Computed values

Within TPSS, Sr₂P₂O₇ (C2/m, No. 12) is found to have an effective mass of electrons of 0.50 m0.
Within r²SCAN, CaMgAg₄Se₈ (I-4, No. 82) (remark: doubtful: the cell and its end members may not have kept one structure) is found to have a mixing energy relative to CaAg₂Se₄ and MgAg₂Se₄ in the I41/a structure of 2.729 meV/atom.
Within PET-OMat-S (machine-learned potential), Pb₃MgZnTe₅ (R3m, No. 160) is found to have a ΔH_f of -0.43 eV atom⁻¹.
GeAl₂O₄ (Ama2, No. 40) was studied in r²SCAN+rVV10, where its orientationally averaged effective hole mass (harmonic average) equals 2.151 m0.
alpha-quartz GeO₂ (P3₁21, No. 152) was studied in TM, where its calculated minimum vertical band gap equals 3.561 eV. In the lab, it shows a band gap of 6.6 eV (hexagonal, quartz type).
Within r²SCAN, BeHgZnS3 (Imm2) (-0.75% biaxial strain in the (100) plane) is found to have an a-axis lattice constant of 3.761 Å, a lattice parameter b of 3.720 Å, a lattice parameter c of 16.64 Å, a theoretical density of 5.296 g/cc, an avg. NN distance r_NN of 2.272 Å and a shortest Hg–neighbor distance in the first coordination shell of 2.529 Å.
InGa₂N₂As (Imm2, No. 44) (-0.75% biaxial strain in the (001) plane) was studied in r²SCAN+D4, where its density of states within about 0.2 eV of the Fermi energy equals 0.108 states/eV per atom.
Within r²SCAN, Ge₂BiSbSe₅ (Cm, No. 8) (-1% uniaxial strain along [100]) is found to have a calculated minimum vertical band gap of 0.364 eV.
Ca₄NAsTe (Cmcm, No. 63) was studied in vdW-DF3-opt2, where its ΔH_f equals -1.37 eV atom⁻¹.
HfPt₂S₆ (R-3, No. 148) was studied in HSE06+D3(BJ), where its calculated minimum vertical band gap equals 2.243 eV and its orientationally averaged effective hole mass (harmonic average) equals 0.943 m0.
Within HISS, VRu (Cmmm, No. 65) is found to have a min. optical phonon freq. at Γ (imag. as negative) of -86.43 cm-1.
ordered AlP₀.₅Sb₀.₅ (Pmc2₁, No. 26) was studied in r²SCAN, where its atomic volume equals 24.6 Å3/atom.
Si₅C (P-6m2, No. 187) (-1% uniaxial strain along [1-100]) was studied in r²SCAN (remark: without LO-TO splitting), where its highest phonon wavenumber at q = 0 (without LO–TO splitting) equals 737 cm-1.
Within r²SCAN, Ti₃GeO₈ (P-4m2, No. 115) (on the lattice of Sn3GeO8) is found to have a calculated E_gap of 2.33 eV.
Within GGA-PBEsol, Ag5In (P2/m) is found to have an atomic volume of 17.4 Å3/atom.
Within HISS, NbGe2 (I4/mmm) is found to have a density of states within about 0.2 eV of the Fermi energy of 0.234 states/eV per atom and an average electron speed at the Fermi level of 9.072 10⁵ m/s.
Within LDA, BaMgTe₂ (R-3m, No. 166) is found to have an atomic volume of 32.6 Å3/atom.
MgTiIrGa (F-43m) was studied in GGA-PBEsol (remark: doubtful), where its mean clamped-ion dielectric constant equals 21.53 and its static refractive index n(0) averaged over directions equals 4.640.
HfSe (I4₁md, No. 109) was studied in GGA-PBEsol, where its atomic volume equals 18.8 Å3/atom.
SnSe (P3m1, No. 156) was studied in rev-vdW-DF2, where its ΔH_f equals -0.40 eV atom⁻¹. Experimentally, SnSe (Pnma) has a formation enthalpy of -88.7 kJ/mol, or -0.46 eV/atom (298.15 K).
Within r²SCAN, Be₂SnGeP₂As₂ (C2, No. 5) (remark: without LO-TO splitting) is found to have a highest phonon wavenumber at q = 0 (without LO–TO splitting) of 566 cm-1.
CaPbTi₂O₆ (Pmm2, No. 25) was studied in r²SCAN, where its a-axis lattice constant equals 3.736 Å, its lattice parameter b equals 7.581 Å, its theoretical density equals 5.619 g/cc and its avg. NN distance r_NN equals 1.960 Å.
Nb3V3C2N4 (P3m1) was studied in GGA-PBEsol, where its atomic volume equals 9.7 Å3/atom.
Within PET-OMAD-S (machine-learned potential), Ca₂Co₂BSi (Immm, No. 71) (-3% biaxial strain in the (100) plane) is found to have a total energy per atom referenced to zero strain of 13.33 meV/atom and a mean biaxial stress (tension positive) of -4.337 GPa.
Ag₂HgCl₂Br₂ (C2, No. 5) (+2.25% shear strain between [001] and [010]) was studied in HSE, where its calculated E_gap equals 2.55 eV.
Al5Bi3Se3 (Pmm2) was studied in LDA, where its atomic volume equals 28.6 Å3/atom.
Within GGA-PBEsol, Sc₂SSe₂ (Immm, No. 71) is found to have a calculated E_gap of 0.17 eV.
Within HSE, Ba₂Sr₂Ti₂Te₇Se (P1, No. 1) is found to have a calculated E_gap of 1.91 eV.
Within r²SCAN+D3(BJ), Ti₂SnS₃Se₃ (P3m1, No. 156) (on the lattice of Hf2SnS3Se3) is found to have an avg. NN distance r_NN of 2.562 Å and a mean Ti-site bond distance (CN = 6) of 2.564 Å.
Within LDA, Cu₈Se₃O (F-43m, No. 216) is found to have an atomic volume of 19.2 Å3/atom.
CdZnSSe (R3m, No. 160) (-3% uniaxial strain along [0001]) was studied in PBE0, where its calculated E_gap equals 2.44 eV. In the lab, Cd0.5Zn0.5S0.5Se0.5 (wurtzite, P63mc) shows a band gap of 2.43 eV (film, 300 K, optical transmission).
Within PET-OMat-S (machine-learned potential), TiNb₂ (P6₃/mmc, No. 194) (remark: doubtful: the cell and its end members may not have kept one structure) is found to have a mixing energy relative to Ti and Nb in the P6/mmm structure of 8.617 meV/atom.